Calculated properties

Calculations on pyrophanite (MnO3Ti) with HSEsol yield a calculated energy gap of 3.5 eV. With revPBE+D3, we obtain for CsO3V in Pbcm a mean atomic volume of 20 Å^3/atom. As measured, it has a volume of 19.11 Å³/atom (diffraction). Calculations on LiBaF3 in Pm-3m with r2SCAN yield a mean atomic volume of 13 Å^3/atom. With G₀W₀@r2SCAN, plus r2SCAN's shift by spin-orbit coupling, we obtain for AgK2S4V in Fddd (r2SCAN+rVV10 optimized structure) a calculated lowest direct bandgap of 2.72 eV. Calculations on cubic Laves phase Fe2Gd with LAK yield a spin moment of gadolinium of 7.81 μ_B and a spin moment of iron of 2.91 μ_B. With PBE+D3, we obtain for alunite (Al3H6KO14S2) an incompressibility of 63 GPa. Calculations on GaPd2 in Pnma with B3LYP yield a mean atomic volume of 16 Å^3/atom. Measurements on it find a volume of 14.43 Å³/atom (295 K, diffraction). With G₀W₀@r2SCAN, we obtain for O6SrTa2 in Pnma (based on the r2SCAN crystal structure) a calculated energy gap of 5.3 eV. Measurements on it find a band gap of 4.4 eV (orthorhombic).